Computed values

| Compound | Space group | Case | Method | Remark | top zone-centre optical mode [1/cm] | measured |
|---|---|---|---|---|---|---|
| MgTaVO2F8 | Cm | - | rVV10 | without LO-TO splitting | 1068 | - |
| Ti2WAl intermetallic | P4/mmm | - | HSE | without LO-TO splitting | 318 | - |
| TiRu2Al3 intermetallic | P4/mmm | - | GGA-PBEsol | without LO-TO splitting | 360 | - |
| Hf2RuCu intermetallic | Fm-3m | +0.8% uniaxial strain along [110] | HSE | without LO-TO splitting | 163 | - |
| niobium ruthenium arsenide NbRuAs | F-43m | - | GGA-PBEsol | without LO-TO splitting | 248 | - |
| vanadium iron aluminum silicide VFe4AlSi2 | R-3m | -2.25% biaxial strain in the (10-10) plane, other dimensions held | SevenNet-l3i5 (machine-learned potential) | without LO-TO splitting | 386 | - |
| Ta7Pt intermetallic | I4/mmm | - | GGA-PBEsol | without LO-TO splitting | 189 | - |
| ruthenium silicide Ru2Si3 | I4/mmm | on the lattice of Ru2Al3 | MACE-MPA-0 (machine-learned potential) | without LO-TO splitting | 333 | - |
| MgTaAu2 intermetallic | I4/mmm | - | GGA-PBEsol | without LO-TO splitting | 255 | - |
| NaLuS2 | R-3m | - | r²SCAN | without LO-TO splitting | 290 | - |
| epsilon-Cu3Sn | Pmmn | +0.8% biaxial strain in the (001) plane | SevenNet-l3i5 (machine-learned potential) | without LO-TO splitting | 206 | - |
| Hf2RhPt3 intermetallic | P4mm | on the lattice of Hf2RhAu3 | MACE-MPA-0 (machine-learned potential) | without LO-TO splitting | 137 | - |
| Mg2CdZnO4 | P-4m2 | +0.5% uniaxial strain along [001] | GGA-PBEsol | without LO-TO splitting | 607 | - |
| Sr4SeS5 | Cm | - | PET-OMAD-S (machine-learned potential) | without LO-TO splitting | 402 | - |
| monoclinic NO2 | P21/c | at 6 GPa | r²SCAN+D3(BJ) | without LO-TO splitting | 1822 | NO2 (Im-3) at ambient pressure: highest zone-centre phonon 1724 cm⁻¹ (Raman) |
| ZnSnO3 | Amm2 | on the lattice of ZnGeO3 | MACE-MPA-0 (machine-learned potential) | without LO-TO splitting | 793 | - |
| ordered ZnS0.25Se0.75 | P3m1 | at 6 GPa | GGA-PBEsol | without LO-TO splitting | 346 | - |
| tin bismuth telluride Sn2Bi2Te5 | Cm | - | r²SCAN | without LO-TO splitting | 130 | - |
| HfAlC2 | P4/mmm | -1.2% uniaxial strain along [001] | HSE | without LO-TO splitting | 688 | - |
| β1-Ni3Si | - | +2% uniaxial strain along [110] | GFN1-xTB (tight binding) | without LO-TO splitting | 160 | - |
| Sn4MgSe2Te3 | R3m | - | r²SCAN | without LO-TO splitting | 202 | - |
| lanthanum nickel indium carbide La2NiInC | P4/mmm | - | HISS | without LO-TO splitting | 759 | - |
| SrMoO4 | R-3m | - | r²SCAN | without LO-TO splitting | 804 | SrMoO4 (I41/a): highest zone-centre phonon 887 cm⁻¹ (powder, Raman) |
| AgGa3As2Te2 | P-4m2 | - | PET-MAD-S 1.6 (machine-learned potential) | without LO-TO splitting | 254 | - |